r2SCAN+rVV10 gives RuOF3 [P42/mnm, #136] a magnetic moment of 0.00 μB/atom.

DFT-r2SCAN gives orthorhombic MnNiSi a largest atomic moment of 3.15 μB, a magnetisation of 0.99 T and a size of the spin polarisation at Fermi level of 10 %. Experimentally, MnNiSi (Pnma) has a saturation moment per atom of 0.837 μB (orthorhombic Co2P type, powder, Faraday method).

r2SCANh predicts that KYS2 [R-3m, #166] has a formation energy of -2.22 eV/atom.

r2SCAN+rVV10 gives CsTaS3 [Cmc21, #36] a volume of 27.6 Å³/atom.

DFT-PBE gives Sc3SnB4 [Pmmm, #47] a bulk modulus of 129 GPa.

optB86b-vdW gives Tm(OH)3 [P1, #1] a formation energy of -2.04 eV/atom.

r2SCAN+U predicts that Mn2FeCrO6 [Ibca, #73] has a magnetic moment of 0.20 μB/atom.

r2SCAN+rVV10 predicts that CuAl2Cl8 [P21/c, #14] has an energy to give off Cl2 of 2.14 eV per molecule and a mass that the first step gives off as Cl2 of 5.9 %.

DFT-PBE predicts that TlAgS [Pnma, #62] has a formation energy of -0.21 eV/atom. In experiments on it, the formation enthalpy is -72.91 kJ/mol, or -0.2519 eV/atom (298 K, EMF).

DFT-r2SCAN gives RbAg2AsS4 [I-42m, #121] a formation energy of -0.47 eV/atom.

DFT-PBE gives K2ZrF6 [P-3m1, #164] a calculated least direct gap of 6.88 eV.

DFT-r2SCAN gives GaGe2As [Pmm2, #25] a volume of 22.8 Å³/atom.

DFT-r2SCAN gives GdNi3IrB [Cmmm, #65] a magnetic moment of 1.15 μB/atom.

DFT-r2SCAN gives NaCoN [P42/mmc] a calculated band gap of 0.15 eV.

DFT-r2SCAN gives MoFe2 Laves phase [P63/mmc, #194] a magnetic moment of 1.79 μB/atom.

r2SCAN+U predicts that rutile CrO2 [P42/mnm, #136] has a largest atomic moment of 1.91 μB, a magnetisation of 0.82 T, a size of the spin polarisation at Fermi level of 100 % and a lead of parallel spins over the best other order of 75 meV per magnetic atom. Experimentally, it has a saturation magnetisation of 0.65 T (293 K).

HSE06, on r2SCAN's cells predicts that Hg2HfF8 [I-42m] has a slope of the HSE06 band gap with pressure of 20 meV per GPa and a HSE06 gap's slope with the logarithm of the volume of -2.00 eV.

DFT-r2SCAN gives NaAg(CN)2 [P63/mmc, #194] a density of 2.94 g/cm³, an energy above competing phases of 230 meV/atom and a cohesive energy of 4.81 eV/atom.

DFT-PBE predicts that CuCr2S4 [P2/m, #10] has a density of 3.88 g/cm³, an energy above competing phases of 100 meV/atom, a cohesive energy of 3.98 eV/atom and a states at Fermi level of 0.34 per eV per atom.

r2SCAN+rVV10 predicts that RbMoNS2 [Cmcm, #63] has a magnetic moment of 0.00 μB/atom.

DFT-r2SCAN predicts that Cs5MnO4 [P-1] has a volume of 26.3 Å³/atom.

DFT-r2SCAN predicts that Li4SnO4 [C2/m] has a formation energy of -2.01 eV/atom.

r2SCAN+rVV10 predicts that Tl2CdSe2 [Ibam, #72] has a volume of 30.3 Å³/atom.

r2SCAN+U+rVV10 gives LiFeW3Cl12 [P312, #149] (remark: the magnetic order is undecided) a magnetic moment of 0.06 μB/atom.